Simulation summary

At the r2SCAN+U level, Mg2CrSbO6 (P2_1/m, #11) shows a net magnetization of 0.30 μ_B/atom.
According to r²SCAN, Y3CF3 (R-3, #148) has a net magnetization of 0.04 μ_B/atom.
According to r2SCAN+U+rVV10, Cs2VBr4Cl2 (Fmmm, #69) has a net magnetization of 0.11 μ_B/atom.
At the r²SCAN level, CrAu12Zn3 (P4/mmm, #123) shows a net magnetization of 0.28 μ_B/atom.
According to r2SCAN+rVV10, C18H18Eu2N2O22 (P-1, #2) has a net magnetization of 0.10 μ_B/atom.
According to r²SCAN, Mn2FeZn (P4mm, #99) has a net magnetization of 0.00 μ_B/atom.
At the r2SCAN+U level, GeV2O4F2 (Pnma, #62) shows a net magnetization of 0.00 μ_B/atom.
According to r²SCAN, Ba8AgIn2 (C2/m, #12) has a net magnetization of 0.00 μ_B/atom.
At the r²SCAN level, Sc2Ni15Ir2 (R-3m, #166) shows a net magnetization of 0.50 μ_B/atom.
At the r²SCAN level, Sc2CoRh (P4/mmm, #123) shows a net magnetization of 0.08 μ_B/atom.
According to r2SCAN+rVV10, C7H9CuNO7P2 (P-1, #2) has a net magnetization of 0.00 μ_B/atom.
According to r²SCAN, ZnSc4N3 (P6_3/mmc, #194) has a net magnetization of 0.04 μ_B/atom.
According to r²SCAN, Cu2Cr3NbS8 (P222_1, #17) has a net magnetization of 0.00 μ_B/atom.
According to r2SCAN+rVV10, Rb2HgNp2Se6 (C2/m, #12) has a net magnetization of 0.00 μ_B/atom.
According to r²SCAN, NaLiFe2P2 (P4mm, #99) has a net magnetization of 0.00 μ_B/atom.
At the r²SCAN level, MgIr2O6 (P42/mnm) shows a net magnetization of 0.00 μ_B/atom.
According to r2SCAN+U, Mn4Si5O15 (P-1, #2) has a net magnetization of 0.00 μ_B/atom.
According to r²SCAN, Li3U3VSe8 (R-3m, #166) has a net magnetization of 0.67 μ_B/atom.
According to r2SCAN+U, BaSr2Cu3O6 (P4/mmm, #123) has a net magnetization of 0.03 μ_B/atom.
At the r²SCAN level, CuAs2O4 (P42/mbc) shows a net magnetization of 0.14 μ_B/atom. Experiment gives it a net moment of 0.15 μB/atom (at 1.85 K, by SQUID magnetometry, on randomly oriented crystals).
According to r²SCAN, Na3ScPu2S6 (C2/m, #12) has a net magnetization of 0.00 μ_B/atom.
At the r2SCAN+U level, CsTlPuO4 (Imma, #74) shows a net magnetization of 0.00 μ_B/atom.
According to r²SCAN, V6FeAl (Amm2, #38) has a net magnetization of 0.03 μ_B/atom.
According to r2SCAN+U, Bi2Ga2Cr2O9 (Pbam, #55) has a net magnetization of 0.00 μ_B/atom.